Computed values

[HSE06] LaPt2GeSb in P4/nmm: calculated bandgap energy = 0.00 eV
[M08-SO] Kr in Fm-3m, no. 225, at 2 gigapascals: calculated bandgap energy = 10.56 eV [expt.: Kr (solid, Fm-3m) at ambient pressure: band gap = 11.61 eV]
[PBEsol+DMFT] Mo2N in P-31m, no. 162: calculated bandgap energy = 0.00 eV [expt.: Mo2N (phase not stated): band gap = 0 eV (a metal, no gap)]
[r²SCAN+D3(BJ)] C6H11NO5 in P1, no. 1, +0.5% uniaxial strain parallel to [010]: calculated bandgap energy = 5.34 eV
[HSE06] HgCr2O4 in I4_1/amd, no. 141, -1% isotropic strain within the (100) plane: calculated bandgap energy = 2.80 eV
[PBEsol] CsSrCO3F in P-6m2, no. 187: calculated bandgap energy = 4.39 eV
[HSE06] FeSn2 in Fddd, no. 70: calculated bandgap energy = 0.00 eV
[PBEsol+D3(BJ)] BaGe3O4 in P-62c, no. 190: calculated bandgap energy = 2.08 eV
[HSE06] Hf3TiO8 in R-3m, no. 166, at 4 gigapascals: calculated bandgap energy = 3.58 eV
[HSE06+D3] C2H18CdN2O12S2 in P-1, no. 2, -0.8% isotropic strain within the (001) plane: calculated bandgap energy = 6.77 eV
[LDA] In4Cd3 in R-3m, at 3 GPa: calculated bandgap energy = 0.00 eV
[HSE06] CdNi2Al in P4/mmm, no. 123: calculated bandgap energy = 0.00 eV
[r²SCAN+rVV10] Mg2LaTaO6 in R3, no. 146: calculated bandgap energy = 4.74 eV
[r2SCAN] NbRu2Al6 in Fmmm: calculated bandgap energy = 0.00 eV
[r2SCAN] LaTlInYSe4 in P2/m, no. 10, constrained to the LaTlInBiSe4 lattice: calculated bandgap energy = 1.32 eV
[LDA] Ga3Al3Sb2PAs3 in Cm: calculated bandgap energy = 0.79 eV
[HSE12s] Ta3N5 in Cmcm, no. 63, +3% uniaxial strain parallel to [001]: calculated bandgap energy = 2.22 eV
[LDA] K2TcF6 in P-3m1, no. 164, constrained to the Ag2TcF6 lattice: calculated bandgap energy = 0.00 eV
[r2SCAN] YSc2S3 in P-3m1, no. 164, uniaxially strained by -3% along [11-20], zero transverse strain: calculated bandgap energy = 0.00 eV
[PBEsol] Li2CdSiS2Se2 in Cc, no. 9, +0.75% isotropic strain within the (001) plane: calculated bandgap energy = 1.89 eV
[WC] orthorhombic Cu3AsS4: calculated bandgap energy = 0.00 eV [expt.: band gap = 1.3 eV (enargite)]
[BEEF-vdW] TaRuP in Pnma, on the lattice of TaFeP: calculated bandgap energy = 0.00 eV
[HSE06] Ti2Ag3 in Cmcm, no. 63: calculated bandgap energy = 0.00 eV
[r²SCAN+rVV10] Sc8Se3 in R-3m, no. 166: calculated bandgap energy = 0.00 eV
[GW (G₀W₀@PBE)] Cu2GaAlO4 in P-3m1, no. 164, +1.6% isotropic strain within the (0001) plane: calculated bandgap energy = 2.49 eV [expt.: unstrained CuAl0.5Ga0.5O2 (alloy, R-3m): band gap = 2.84 eV (optical absorption)]
[LDA] CoNi12Cu3 in P4/mmm, no. 123: calculated bandgap energy = 0.00 eV
[DD-r²SCANH] rock-salt SrO: calculated bandgap energy = 5.88 eV [expt.: band gap = 5.77 eV]
[r2SCAN] cubic Rb2KYF6: calculated bandgap energy = 7.02 eV
[DD-RSH-CAM] C4H5NO4S in P-1, no. 2: calculated bandgap energy = 6.86 eV
[HSE06] Hf2AuAl in I4/mmm, no. 139: calculated bandgap energy = 0.00 eV
[HSE06] Zr2TiMg3 in P4/mmm, no. 123: calculated bandgap energy = 0.00 eV
[GW (G₀W₀@PBEsol)] Mg2SbAs3 in Cmc2_1, no. 36: calculated bandgap energy = 0.99 eV